Compound; Symmetry; Case; Method; Remark; Result; observed
tetragonal CO2; P42/mnm; at 2 gigapascals; rVV10; without LO-TO splitting; highest optical phonon frequency at Γ 2279 cm⁻¹; CO2 (alpha-CO2 (cubic), Pa-3): highest zone-centre phonon 2344 cm⁻¹ (film, 65 K, infrared transmission spectroscopy)
rhombohedral Cd2HgZn2Se5; R3m; fixed Mg2HgZn2Se5 cell; r²SCAN; -; "average nearest-neighbor distance ⟨d_NN⟩ 2.515 angstrom; average of the 4 shortest interatomic distances from the Cd site 2.594 angstrom"; -
rhombohedral LuNdO2; R-3m; fixed GdNdO2 cell; rMS-RPBEl; -; "density of states within about 0.2 eV of the Fermi energy 0.619 states/eV per atom; mean Fermi velocity ⟨v_F⟩ 2.769 10⁵ m/s; spin polarization near the Fermi level 53.96 %; max. atomic spin moment m_s 3.195 Bohr magnetons"; -
tetragonal CaVNO2; I4/mcm; -; GAM; -; volume per atom 11 Å³/atom; -
tetragonal HfNi2Si2; I4/mmm; -0.5% uniaxial deformation along [110]; SG4; -; "density of states within about 0.2 eV of the Fermi energy 0.533 states/eV per atom; strain energy 0.234 meV atom⁻¹; applied uniaxial stress (σ > 0 for tension) -1.120 GPa"; -
tetragonal HfZrIn6; P4/nmm; -; vdW-DF-cx; -; density of states within about 0.4 eV of the Fermi energy 0.322 states/eV per atom; -
orthorhombic MnCo5Tl6; Cmmm; +1% (001) biaxial strain; HSE; -; net magnetization 1.2 μB per atom; -
cubic CoAg3; Pm-3m; -; HSE; doubtful; net magnetization 0.5 μB per atom; -
cubic Ca8Co; Fm-3m; +1.5% uniaxial deformation along [110]; HSE; -; calculated band gap 0.0 eV; -
orthorhombic Zr3Ru4Ge4; Immm; -; PET-OMAD-S (machine-learned potential); -; formation energy from the elements -0.7 eV per atom; -
monoclinic Pb3Be3S2Se4; Cm; +1.5% [010] uniaxial strain, lateral dimensions fixed; GLLB-SC; -; direction-averaged hole mass m_h (harmonic mean) 0.697 m0; -
orthorhombic Ag2SnS2Te; Cmc21; +1% uniaxial deformation along [100]; HSE; -; volume per atom 28 Å³/atom; -